When Mn2AlSb (P2_1, #4) is calculated with PBE, the formation energy is -0.01 eV per atom.

When Zn2HfSnO6 (R3, #146) is calculated with LDA (remark: doubtful: it includes the strain energy of another functional's geometry), the formation energy is -2.37 eV per atom.

We ran MACE-MPA-0 (machine-learned potential) on tungsten mononitride (Fm-3m, #225) and found that its energy relative to the WC type structure is 442.3 meV/atom.

When InGaO3 (R32) (+1% biaxial strain in the (0001) plane) is calculated with HSE06@PBE, the calculated band gap is 3.07 eV. Experiment gives unstrained InGaO3 (β-Ga2O3 type, C2/m) a band gap of 3.3 eV (approximate).

We ran LDA on a sheet of SnCdSSe (on the lattice of SnGeSSe) (remark: doubtful) and found that its mean distance to the nearest neighbour is 2.562 Å and its mean distance from the Cd site to its 3 nearest neighbours is 2.538 Å.

When GeSi2O6 (C222, #21) (+3% uniaxial strain along [010], other dimensions held) is calculated with PBEsol, the energy relative to the unstrained cell is 5.870 meV/atom and the uniaxial stress, positive in tension is 4.475 GPa.

When rutile VO2 (P42/mnm) is calculated with PBEsol, the bulk modulus is 249 GPa. In the lab, VO2 (monoclinic M1, P21/c) shows a bulk modulus of 194 GPa (single crystal, 300 K, single-crystal XRD equation of state).

When NaLiB2O4 (I-4, #82) (at 4.5 GPa) is calculated with PBE, the lattice constant a is 4.443 Å, the lattice constant c is 19.19 Å, the density is 3.039 g/cm³, the mean distance to the nearest neighbour is 1.644 Å, the shortest distance from Na to its first shell of neighbours is 2.160 Å and the longest distance from Na to its first shell of neighbours is 2.183 Å.

We ran PBE on ilmenite-type sodium bismuthate(V) (at 1.5 GPa) and found that its change in volume is -2.699 %.

When GaAl (Cmmm, #65) is calculated with PBE (remark: doubtful: it includes the strain energy of another functional's geometry), the formation energy is 0.03 eV per atom.

When RbC8 (P6/mmm) (+1.5% biaxial strain in the (0001) plane) is calculated with CHGNet 0.3.0 (machine-learned potential) (remark: doubtful: it relaxed to a cell whose proportions differ from the given one's by over 8%), the volume is 15.5 Å³ per atom.

We ran r²SCAN on VNiSi (F-43m, #216) and found that its volume is 13.5 Å³ per atom.

When CuCd (Pm-3m, #221) (+1% biaxial strain in the (001) plane) is calculated with PET-OMat-S (machine-learned potential) (remark: without LO-TO splitting), the highest zone-center phonon is 155 cm⁻¹.

We ran PBEsol on ZrMoN2 (P-3m1, #164) and found that its formation energy is -1.05 eV per atom.

We ran PBEsol on Cu3PSb (P-6m2, #187) (at 10 GPa) and found that its change in volume is -8.864 %.

We ran PBEsol on CrFeCo4Ge2 (R-3m, #166) (-1% biaxial strain in the (0001) plane) and found that its largest spin moment on one atom is 2.810 μB, its energy relative to the unstrained cell is 3.400 meV/atom and its mean in-plane stress, positive in tension is -4.667 GPa.

When In2GaAlO6 (P-6m2, #187) (+1% biaxial strain in the (0001) plane) is calculated with PBE, the calculated band gap is 1.53 eV.

When TaNbC2 (P-6m2) is calculated with PET-MAD-S 1.6 (machine-learned potential) (remark: without LO-TO splitting), the highest zone-center phonon is 694 cm⁻¹.

When a sheet of InGaS2 (on the lattice of InGaSe2) is calculated with PBE0@PBE, the calculated smallest direct gap is 2.647 eV.

When La2ScAlO6 (I4/m, #87) is calculated with PBE, the hole mass (harmonic mean over directions) is 0.998 m_e.

When zinc blende gallium(III) arsenide (-1.5% biaxial strain in the (110) plane) is calculated with GFN1-xTB (tight binding), the volume is 23.6 Å³ per atom. Experiment gives unstrained GaAs (F-43m) a volume of 22.59 Å³/atom (diffraction).

When corundum-type Mg4Ta2O9 (P-3c1, #165) (-1.5% biaxial strain in the (11-20) plane) is calculated with rSCAN, the calculated band gap is 4.66 eV.

When RuCo (R-3m, #166) is calculated with BLYP (remark: not the ground state), the density of states within about 0.2 eV of the Fermi level is 1.333 states/eV per atom, the mean Fermi velocity is 4.248 10⁵ m/s, the spin polarisation near the Fermi level is -15.60 % and the largest spin moment on one atom is 1.080 μB.

We ran PBE on hcp elemental iron (-3% uniaxial strain along [11-20]) (remark: doubtful) and found that its lowest optical phonon at the zone centre (negative if imaginary) is 234.2 cm⁻¹.

When rhombohedral antimony(III) iodide (R-3, #148) (+1% biaxial strain in the (0001) plane) is calculated with PBE+D3(BJ), the volume is 40.9 Å³ per atom. Experimentally, unstrained SbI3 (R-3) has a volume of 42.20 Å³/atom (diffraction).

When SnGe3 (P3m1) (-0.5% uniaxial strain along [0001]) is calculated with MACE-MPA-0 (machine-learned potential), the energy relative to the unstrained cell is 0.209 meV/atom and the uniaxial stress, positive in tension is -0.514 GPa.

When Au3AgCuIn (P-6m2, #187) (at 2.5 GPa) is calculated with PBEsol, the lattice constant a is 4.543 Å, the lattice constant c is 5.553 Å, the density is 14.68 g/cm³, the mean distance to the nearest neighbour is 2.646 Å and the mean distance from the Au site to its first shell of neighbours is 2.915 Å.

We ran PW91 on NbN (P-62m) and found that its volume is 11.6 Å³ per atom. In the lab, NbN (Fm-3m) shows a volume of 10.47 Å³/atom (diffraction).

We ran PET-OMat-S (machine-learned potential) on L12 NbRh3 and found that its longitudinal speed of sound in a polycrystal is 6.117 km/s, its transverse speed of sound in a polycrystal is 3.476 km/s and its elastic Debye temperature is 468.4 K.

When Rb4HCl3 (P4/mmm, #123) (-1.5% biaxial strain in the (100) plane) is calculated with PBEsol+D3, the energy relative to the unstrained cell is 1.304 meV/atom and the mean in-plane stress, positive in tension is -0.427 GPa.

When GaAl2BBi4 (P3m1, #156) is calculated with PET-OMat-S (machine-learned potential), the formation energy is 0.37 eV per atom.

When AuAlSe2 (Pmn21) (+2.4% uniaxial strain along [100], other dimensions held) is calculated with PBE+D3(BJ), the electron effective mass is 0.34 electron masses.